Crystal & Symmetry & System & Method & Remark & Result & measured \\
\hline
H2NiO2 & P-3m1 & sheet, 1 layer & HSE03 & - & calculated electronic band gap 2.74 eV & H2NiO2 (P-3m1): optical gap = 3.7 eV (approximate, p-type, discharged electrode material, optical absorption) \\
W3MoS6Se2 & Cm & - & SevenNet-l3i5+D3(BJ) (machine-learned potential) & - & modulus of rigidity (Hill average) 29.55 GPa; E_Hill 76.43 GPa; ν (Hill average) 0.293 & - \\
Ti2AgCu & P4mm & Nb substituting for Ti (next to 2 Ag, 4 Cu and 8 Ti), 1 in 16 & DFT (r2SCAN) & - & ΔE_sub 0.42 eV & - \\
HfZrMo2C4 & C2/m & - & DFT-PBE & - & electronic density of states near the Fermi level (within about 0.2 eV) 0.320 states/eV per atom & - \\
Hf2SnS6 & - & sheet & DFT (r2SCAN) & - & CBM depth below vacuum 5.46 eV & - \\
ZrNbCN & R3m & (11-20) slab, t_film = 9.6 Å & DFT-PBEsol & doubtful & electronic density of states near the Fermi level (within about 0.2 eV) 0.285 states/eV per atom & - \\
NiCu2Al & R-3m & - & EAM (force field) & - & C44 20.33 GPa; ν (Hill average) 0.344; polycrystalline longitudinal sound velocity 4.045 km s⁻¹; S-wave velocity of the polycrystalline material 1.974 km s⁻¹; Debye temperature derived from elastic moduli 282.5 K & - \\
Ta3CN2 & Imm2 & (010) slab, t_film = 9.0 Å & DFT-PBE & - & electronic density of states near the Fermi level (within about 0.2 eV) 0.502 states/eV per atom & - \\
WN2 & P-6m2 & - & DFT-PBE & - & calculated direct gap E_g,dir 1.438 eV & - \\
Ga2PAs & P3m1 & neutral native As interstitial (As_i), simulation box of 36 atoms & DFT-PBEsol & doubtful & total spin moment per cell 0.499 μ_B; largest on-site spin moment 0.087 μ_B & - \\
Hf3ZrO8 & Pmm2 & Ta incorporated on the Hf sublattice (Ta_Hf) (site 2 of 2), sublattice concentration 1/6 & MACE-MPA-0 (machine-learned potential) & - & ΔE_sub 2.07 eV & - \\
rutile SnO2 & P4_2/mnm & (100) slab, t_film = 12.1 Å & DFT (r2SCAN) & - & CBM depth below vacuum 6.35 eV & SnO2 (P42/mnm): electron affinity = 4.3 eV \\
Li2CdSnS4 & Pmn21 & - & mBJ & - & calculated largest energy gap near the Fermi level 3.032 eV; calculated energy of the lowest unoccupied state relative to the highest occupied state 3.032 eV & optical gap = 3.26 eV (diffuse-reflectance spectroscopy) \\
MnNiAl2 & P4/mmm & (110) surface, 5.9 Å film & DFT-PBE & - & net magnetic moment μ 0.74 μB/atom & - \\
AuMg & R-3m & - & DFT-PBEsol & - & average volume per atom 17.3 Å3/atom & AuMg (Pm-3m): volume = 17.48 Å³/atom (diffraction) \\
TiPtSe2Te2 & P3m1 & sheet, 2 layers & DFT-PBE & doubtful & WF 5.07 eV & - \\